- Na₃Mn₆Ga₂As₆Te₂ (No. 164): r2SCAN cell volume per atom 24 Å^3/atom
- Pd₃Pb₂S₂ (No. 166), spin-orbit: if heavy: Eliashberg theory (on r²SCAN's linear response, with PBEsol's spin-orbit correction) superconducting critical temperature T_c (isotropic Migdal–Eliashberg, r2SCAN, with any spin–orbit coupling correction) 0.0 K, anisotropic Migdal–Eliashberg critical temperature T_c (r²SCAN, SOC-corrected where applicable) 0.0 K, electron-phonon coupling strength from r²SCAN with any correction for spin-orbit interaction 0.29, ω_log (r2SCAN, with any SOC correction) 8.1 meV, linear specific heat coefficient γ_el (r2SCAN, incl. any SOC correction) 5.60 mJ/(mol K²), twice the first moment of the Eliashberg function α²F(ω) 52 meV²
- ErZrRuIr (No. 216), (110) facet: r2SCAN surface energy per unit area 1.9 J m⁻²
- HgTe (No. 62), carriers: electrons: HSE06 minimum vertical separation between the two lowest conduction bands near the CBM (HSE06, up to 5 eV) 0.03 eV
- Na5Ba4SrMg5Ga5Se20 (P1): r2SCAN (remark: without LO-TO splitting) ω_max(Γ) 329 cm^-1
- NaCd₂AlTe₄ (No. 31): r²SCAN+rVV10 (remark: without LO-TO splitting) ω_max(Γ) 323 cm^-1
- Na₆LaSb₃ (No. 166): HSE06 calculated direct band gap 1.52 eV, density ρ 3.92 g/cc, energy above the convex hull of competing phases 48 meV atom⁻¹
- V6CoSi (Pm-3): r2SCAN incompressibility 205 GPa
- orthorhombic LaScO3 (Pnma): DD-RSH-CAM with spin-orbit coupling calculated E_g 7.2 eV; vs lab value: band gap = 6.0 eV (onset of optical conductivity)
- KCuMgSiS₄ (No. 7): r2SCAN cell volume per atom 22 Å^3/atom
- MgCdGe₂P₄ (No. 82): r2SCAN calculated E_g 1.8 eV
- Ni₂Pd₅ (No. 139): r²SCAN, with independent particles film k at 193 nm 1.65, film RI at 193 nm 0.94
- K₂Ag₃S₂I (No. 166): r2SCAN shear modulus of elasticity 6 GPa, Young's modulus E 16 GPa
- CdZn₂Ge₃As₂P₄ (No. 43), (010) facet: r2SCAN surface energy per unit area 0.7 J m⁻²
- Ni₁₅Ti₄O₂₄ (No. 164): r²SCAN+U, at 300 K with vibrations atomic volume at 300 K with phonon contributions (r2SCAN+U) 10.20 Å^3/atom
- Ba₂Pd₂Au (No. 63): r2SCAN cell volume per atom 29 Å^3/atom
- LiAlSi7As2 (P-3m1): r2SCAN shear modulus of elasticity 34 GPa, Young's modulus E 87 GPa
- MgRhIn (I4mm): r2SCAN shear modulus of elasticity 47 GPa, Young's modulus E 123 GPa
- Co4AlSi6P (P-43m), spin-orbit: if heavy: r2SCAN ρ_ph(300 K) along the best-conducting direction (r2SCAN, SOC-corrected where applicable) 13.63 uOhm cm, resistivity anisotropy ρ_max/ρ_min (r2SCAN, with any spin-orbit correction) 1.00, phonon-limited resistivity at 77 K from the Ziman formula (r2SCAN, including any spin-orbit correction) 1.39 uOhm cm, r2SCAN phonon-limited temperature coefficient of resistivity α at 300 K with any correction for spin-orbit coupling 0.404 % per K, r2SCAN Drude scattering time τ of electrons at 300 K, including any SOC correction 10.4 fs, plasma energy ħω_p calculated with r2SCAN, including any SOC shift 5.88 eV
- ordered Sn₀.₆₂₅Ge₀.₁₂₅Si₀.₂₅ (No. 82): HSE06 calculated direct band gap 0.34 eV
- PON (No. 76): r2SCAN shear modulus of elasticity 68 GPa, Young's modulus E 135 GPa
- BeGa2SnAs4 (I-4), carriers: electrons: PBEsol, with HSE06's band energies magnitude of the thermoelectric power α for electron doping of 10¹⁸ cm⁻³ within that model 280 uV/K, HSE06 electron DOS effective mass 0.26 m0
- chalcopyrite ZnSiSb₂: r²SCANh static dielectric constant κ 14
- PrNdW₂N₆ (No. 7): r²SCANh (remark: 4f moments left out) magnetization M 0.0 μB/atom
- Bi₄SeS₂ (No. 166): r²SCAN+rVV10 E_f -0.3 eV atom⁻¹
- Li₆BaBi₂Te (No. 160): HSE06+D3 calculated direct band gap 1.68 eV, density ρ 5.63 g/cc, energy above the convex hull of competing phases 23 meV atom⁻¹
- MgCdSi2As4 (I-4): r2SCAN E_f -0.3 eV atom⁻¹
- Be₅Al₆O₁₄ (No. 4): r2SCAN cell volume per atom 8 Å^3/atom
- Nb₂O₃F₃ (No. 8): r²SCAN+rVV10 incompressibility 23 GPa
- Sr₂ZrN₂ (No. 166): vdW-DF3-opt2 cell volume per atom 19 Å^3/atom
- SnTe (No. 62), temperature: 600, bands: hse06, carriers: electrons, doping: 19: perturbation theory (r²SCAN) ε_inf specified in the AMSET settings 20.2
- cubic BaSnO₃, temperature: 300, grain: 20: HSE06 HSE06 lattice thermal conductivity κ_lat in the c direction at 300 K from the phonon Boltzmann equation 8.19 W/(m K); vs lab value: thermal conductivity = 9.7 W/(m K) (cubic, ceramic, 298 K, about 95% dense, laser flash)